Calculated properties

| compound | symmetry | case | theory | remark | result | measured |
|---|---|---|---|---|---|---|
| CaAuSb | P6$_3$mc | - | PET-OMAD-S (machine-learned potential) | without LO-TO splitting | highest zone-center phonon 213 cm⁻¹ | - |
| In4P3Sb | Amm2 | +0.75% biaxial strain in the (100) plane | r²SCAN | - | lowest optical phonon at the zone centre (negative if imaginary) 37.71 cm⁻¹ | - |
| Mo$_2$Co$_3$Cu | R-3m | - | AM05 | - | magnetic moment 0.30 μB per atom | - |
| CaYPt$_2$ | P4/mmm | - | BLYP | doubtful: it includes the strain energy of another functional's geometry | formation energy -1.31 eV per atom | - |
| CsKPdI$_2$Cl$_2$ | P2/m | - | SevenNet-l3i5 (machine-learned potential) | - | volume 39.8 Å³ per atom | - |
| Sn3SiGe4 | Cm | -1.5% uniaxial strain along [001] | r²SCAN | - | lowest optical phonon at the zone centre (negative if imaginary) 37.07 cm⁻¹ | - |
| PdLiIn$_2$ | Fm-3m | - | r²SCAN | - | density 8.091 g/cm³; mean distance to the nearest neighbour 2.838 Å; lattice constant a 6.554 Å; mean distance from the Li site to its 8 nearest neighbours 2.838 Å | - |
| α-Li$_2$O | - | - | MS-PBEl | - | volume 8.1 Å³ per atom | volume 8.19 Å³/atom (diffraction) |
| WTlOI$_3$Br | Cm | - | optB86b-vdW | - | calculated band gap 0.00 eV | - |
| CaAu$_2$Al | R-3m | - | HSE06 | - | calculated band gap 0.00 eV | - |
| InGa$_3$P$_4$ | Pm | at 3 GPa | HSE06 | - | longest distance from In to its first shell of neighbours 2.507 Å; change in volume -3.365 % | - |
| La$_6$Al$_2$O | Fm-3m | under uniaxial strain of -0.75% in the [110] direction | MACE-MPA-0 (machine-learned potential) | - | energy relative to the unstrained cell 0.275 meV/atom; uniaxial stress, positive in tension -0.417 GPa | - |
| YAg$_2$GaS$_4$ | I-4 | - | HSE12s | - | lowest optical phonon at the zone centre (negative if imaginary) 38.13 cm⁻¹ | - |
| InAl$_2$P$_2$As | P3m1 | biaxially strained by +4.5% in the (10-10) plane | B1WC | - | calculated band gap 1.11 eV | - |
| YCo$_2$Zn | R3m | - | PBEsol+DMFT | - | largest lasting moment of a d shell in the paramagnet 0.519 μB; largest instantaneous moment of a d shell 1.473 μB; mass enhancement of the quasiparticles 1.792 | - |
| HfZr2Au3Ag3Zn3 | Imm2 | - | PBEsol | - | volume 17.2 Å³ per atom | - |